wurtzite-derived ZnSiN$_2$
functional: PBEsol
unit cell dimension a: 5.240 Å
b lattice parameter: 6.241 Å
unit cell dimension c: 5.029 Å
calculated density: 4.906 g/cm³
mean nearest-neighbour distance: 1.815 Å
min. N–1NN distance: 1.741 Å
measured: a = 5.246, b = 6.28, c = 5.022 Å (powder XRD, on the paper's own axes)

W$_2$NbCrN$_4$ (tungsten niobium chromium nitride) in P3m1
functional: PBEsol
atomic volume: 10 Å³/atom

SrK$_4$Se$_2$F$_2$ in P4/mmm
functional: HSE06+D3(BJ)
calculated band gap E$_g$: 2.1 eV

BaPbTi$_2$O$_6$ (barium lead titanium oxide) in P4mm
functional: PBEsol
lowest zone-center optical phonon frequency (negative if imaginary): -91.80 cm^-1
average high-frequency dielectric constant: 7.009
static refractive index n(0) averaged over directions: 2.647
signed birefringence (n$_ε$ − n$_ω$): -0.139

Cu2InGaO4 in Pnnm, +2% biaxial strain in the (100) plane, other dimensions held
functional: BLYP
energy difference ΔE with respect to the unstrained lattice: 9.756 meV per atom
mean in-plane normal stress in the tension-positive convention: 5.547 GPa

WSnS$_2$Se$_2$ in P2/m, under an applied pressure of 4 GPa
functional: optB88-vdW
atomic volume: 21 Å³/atom

SiC in Pmm2
functional: PBE
atomic volume: 11 Å³/atom
measured: SiC (51-layer polytype, R3m): volume = 10.34 Å³/atom (diffraction)

AgBiO3 in R-3
functional: PBE
remark: doubtful
density of states N(E) averaged over approximately E$_F$ ± 0.2 eV: 0.230 states/eV per atom

chlorargyrite (AgCl)
functional: PET-MAD-S 1.6 (machine-learned potential)
atomic volume: 21 Å³/atom
measured: volume = 21.33 Å³/atom (diffraction)

GaP in P63/mmc, at 1.5 GPa
functional: r2SCAN+rVV10
unit cell dimension a: 3.861 Å
unit cell dimension c: 7.074 Å
calculated density: 3.663 g/cm³
mean nearest-neighbour distance: 2.229 Å
min. NN distance for Ga: 2.229 Å
measured: GaP (zinc blende, F-43m) at ambient pressure: density = 4.15 g/cm³ (from X-ray data)

AlNiCu intermetallic in I4mm
functional: MACE-MPA-0 (machine-learned potential)
formation enthalpy: -0.4 eV per atom

CdZn3B in P6/mmm, at 6 GPa
functional: PBEsol
remark: doubtful
density of states N(E) averaged over approximately E$_F$ ± 0.2 eV: 0.269 states/eV per atom

ordered Zr$_{0.5}$Ti$_{0.5}$CoSi$_2$ in Pm
functional: r2SCAN
density of states N(E) averaged over approximately E$_F$ ± 0.2 eV: 0.483 states/eV per atom

niccolite (NiAs), under an applied pressure of 5 GPa
functional: PBE
relative change in volume ΔV/V$_0$: -3.465 %

ordered CsO$_3$I$_{0.5}$Br$_{0.5}$ in Cm, biaxially strained by -3% in the (001) plane
functional: PBEsol
energy difference ΔE with respect to the unstrained lattice: 4.500 meV per atom
mean in-plane normal stress in the tension-positive convention: -1.152 GPa

ordered HgS$_{0.5}$Se$_{0.5}$ in R3m, constrained to the Cd$_2$SSe lattice
functional: PBEsol
bulk elastic modulus: 63 GPa